AgZnGaS3 [Cm], (010) surface, 7.6 Å film | DFT (PBEsol) | ionization energy 5.9 eV
InGaTe3 [Cc], (010) face, slab thickness = 12.8 Å | HSE06 hybrid DFT | ionization energy 5.7 eV
LiSnBr3, neutral Sn vacancy in a sheet, 20-atom cell | DFT (PBEsol) (remark: doubtful) | ionization energy 6.1 eV
RhNbO4 [P2/c], (010) face, slab thickness = 5.7 Å | BEEF-vdW | ionization energy 7.0 eV
FrNa2AsS4 [I-42m], (100) face, slab thickness = 14.4 Å | r2SCAN meta-GGA | ionization energy 5.8 eV
RbVBr3 [P63/mmc], (10-10) face, slab thickness = 12.7 Å | r2SCAN meta-GGA | ionization energy 3.5 eV
ordered InP0.5Sb0.5 [I-42d], (110) face, slab thickness = 6.6 Å | r2SCAN meta-GGA | ionization energy 5.0 eV
ordered Cd0.75Zn0.25S0.5Se0.5 [Amm2], (010) face, slab thickness = 15.8 Å | r2SCAN meta-GGA | ionization energy 5.2 eV
KCNS [Pbcm], (010) surface, 16.4 Å film | r2SCAN meta-GGA | ionization energy 6.2 eV
MgSbSe2I [C2/m], (010) face, slab thickness = 6.1 Å | HSE06 hybrid DFT | ionization energy 5.6 eV
In2AlAs3 [Imm2], (010) face, slab thickness = 6.3 Å | DFT (PBEsol) | ionization energy 5.0 eV
ordered Mg0.5Hg0.5Se [Pna21], (100) face, slab thickness = 7.4 Å | r2SCAN meta-GGA | ionization energy 6.1 eV
Ag2CdP2S6 [C2/c], isolated sheet, 2L | HSE03 | ionization energy 6.7 eV
Na2ZnPH [P21/m], (010) face, slab thickness = 9.9 Å | r2SCAN+D3(BJ)-ATM | ionization energy 4.2 eV
GaAlS3, neutral S vacancy (next to 3 Al and 1 Ga) in a sheet, 20-atom cell | mTASK (remark: doubtful) | ionization energy 6.5 eV
ordered Ga0.4Al0.6Sb [I-4m2], (100) face, slab thickness = 4.3 Å | HISS | ionization energy 5.7 eV
La2PtSe [P63/mmc], (11-20) face, slab thickness = 6.2 Å | HSE06 hybrid DFT (remark: doubtful: this k-mesh is coarse for a metal) | ionization energy 2.9 eV
Y2Sc4Sn3O2 [I4/mmm], (101) face, slab thickness = 8.5 Å | optB88-vdW | ionization energy 2.6 eV
Hg2ZnTe3 [Cc], (010) face, slab thickness = 6.8 Å | N12 | ionization energy 4.7 eV
NaO [Immm], (010) face, slab thickness = 19.4 Å | DFT (PBEsol) | ionization energy 3.7 eV
Al2SiS [I-42d], (110) surface, 7.8 Å film | r2SCAN+D4 | ionization energy 5.2 eV
In3Ga3SSe5 [Cm], isolated sheet, 1 layer thick | r2SCAN+D3(BJ) (remark: doubtful) | ionization energy 6.1 eV
CaSnO3 [R-3], (11-20) surface, 11.0 Å film | SCAN+rVV10 | ionization energy 6.6 eV [measured: CaSnO3 (Pnma): ionisation energy 8.305 eV (film, 12 nm, in situ UPS)]
ordered In0.8Ga0.2As0.2Sb0.8 [Imm2], (100) face, slab thickness = 9.0 Å | r2SCAN meta-GGA | ionization energy 4.8 eV